Tb2SnS5 (Pbam): theory against experiment

Density
- calculated, r2SCAN+rVV10: 5.99 g/cm³
- calculated, r²SCAN: 5.91 g/cm³
- calculated, GGA-PBE: 5.83 g/cm³
- expt.: 6.002 g/cm³ (orthorhombic, from X-ray cell)

Volume
- calculated, GGA-PBE: 21.23 Å³/atom
- calculated, r2SCAN+rVV10: 20.69 Å³/atom
- calculated, r²SCAN: 20.96 Å³/atom
- expt.: 20.64 Å³/atom (293 K, diffraction)